Crystal  Space group  Theory  Remark  Theoretical VBM–CBM gap [eV]  lab value
BaThF6  P-6  PBE0  -  9.78  -
EuB2S4  I422  r2SCAN+rVV10  -  0.13  -
BaBeSbH  P3m1  PBE  -  1.40  -
Li3Cr2O5  P-1  r2SCAN+U  -  0.52  -
LuHfTi2Ge2  P4/nmm  r²SCAN  -  0.00  -
Ta2BSe2  P-3m1  HSE06+D3  -  0.00  -
LiAu3S2  R-3m  HSE06  -  3.00  -
Li2Pt(OH)6  P-3  r2SCAN+rVV10  -  3.08  -
MgV2O3  P63/mmc  r2SCAN+U  -  2.23  -
germania  Pnnm  HSE06  -  4.61  GeO2 (rutile, P42/mnm): band gap = 4.68 eV (10 K, optical absorption)
Dy2O3  R-3c  HSE06  4f levels left out  5.87  Dy2O3 (Ia-3): band gap = 4.9 eV (optical edge)
aluminum oxybromide  Pca2_1  HSE06  -  4.39  -